First-principles data

Crystal	Space group	Case	lab value	Theory	Mean atomic volume [A^3/atom]
ordered Cd0.5Hg0.5S	C2	+2.4% biaxial strain in the (010) plane	-	PET-MAD-S 1.6 (machine-learned potential)	23.5
MgZnO2	P-4m2	+2% biaxial strain in the (001) plane	-	rigid-ion Morse (force field)	11.9
W3Ti	Immm	-	-	SevenNet-0 (machine-learned potential)	16.0
TaTi2Si2	P4/mbm	-	-	LDA	14.6
HgSnMgPbTe4	P2/m	-	-	r2SCAN	30.6
CdS	P3121	-	CdS (F-43m): volume 24.81 Å³/atom (diffraction)	r2SCAN	22.6
Zr2TiC3	I4/mmm	-	-	r2SCAN+rVV10	12.1
TiPd4	I4/m	-	-	HSE06	14.9
InSc2YN4	I-4m2	-	-	MACE-MPA-0 (machine-learned potential)	12.7
CaO (calcium oxide)	-	-	volume 13.94 Å³/atom (298 K, diffraction)	OFR2	13.6
AgHf5	P4/mmm	-	-	MACE-MPA-0 (machine-learned potential)	21.4
CdB2ZrS3O3	P1	-	-	r2SCAN	17.2